[HSE06+D3(BJ)] P2Te2S (space group R-3m) (remark: without LO-TO splitting): highest zone-center phonon = 361 cm-1
[LDA+SOC] Ga3AlAs2Sb2 (space group Pmm2) (remark: without LO-TO splitting): highest zone-center phonon = 351 cm-1
[PET-OMat-S (machine-learned potential)] L21 FeCo2In (remark: without LO-TO splitting): highest zone-center phonon = 231 cm-1
[MACE-MPA-0 (machine-learned potential)] LaIr2Ga2 (space group I4/mmm) (remark: without LO-TO splitting): highest zone-center phonon = 215 cm-1
[r2SCAN meta-GGA] Pb3ZnSTe3 (space group R3m), lattice parameters set to Pb3CdSTe3 values (remark: doubtful: the cells may differ in a second way, such as a distortion that only some of them made, so their differences needn't come from the stated change; without LO-TO splitting): highest zone-center phonon = 192 cm-1
[rVV10] BaSeSO6 (space group R3) (remark: without LO-TO splitting): highest zone-center phonon = 1166 cm-1
[HSE12] barium nickel phosphide (BaNi2P2) (space group I4/mmm), +2.4% biaxial strain parallel to (001) (remark: without LO-TO splitting): highest zone-center phonon = 331 cm-1
[MACE-MPA-0 (machine-learned potential)] rutile NbO2, lattice parameters set to MoO2 values (remark: without LO-TO splitting): highest zone-center phonon = 529 cm-1
[HSE06 hybrid DFT] zinc sulfide (ZnS) (space group R3m), +3% biaxial strain parallel to (0001) (remark: without LO-TO splitting): highest zone-center phonon = 330 cm-1 [lab value: unstrained ZnS (F-43m): highest zone-centre phonon = 277 cm⁻¹ (Raman scattering at room temperature)]
[DFT (PBEsol)] β-Y2Si2O7, +1.5% biaxial strain parallel to (100), zero out-of-plane strain (remark: without LO-TO splitting): highest zone-center phonon = 1045 cm-1
[DFT (PBEsol)] LiAl2TaO6 (space group Pnnm) (remark: without LO-TO splitting): highest zone-center phonon = 952 cm-1
[DFT (PBEsol)] Mo-Co compound MoCo (space group P4/mmm), +2% biaxial strain parallel to (001), zero out-of-plane strain (remark: without LO-TO splitting): highest zone-center phonon = 214 cm-1
[r2SCAN meta-GGA] NaICl2 (space group C2/c), +1% biaxial strain parallel to (001) (remark: without LO-TO splitting): highest zone-center phonon = 262 cm-1
[r2SCAN meta-GGA] titanium gallium carbide (Ti6Ga2C) (space group P4/mmm) (remark: without LO-TO splitting): highest zone-center phonon = 704 cm-1
[PBEsol+SOC] rubidium yttrium silver sulfide (RbY2AgS4) (space group P-6m2) (remark: without LO-TO splitting): highest zone-center phonon = 314 cm-1
[N12] chalcopyrite CdSnAs2, +1.6% biaxial strain parallel to (110) (remark: without LO-TO splitting): highest zone-center phonon = 216 cm-1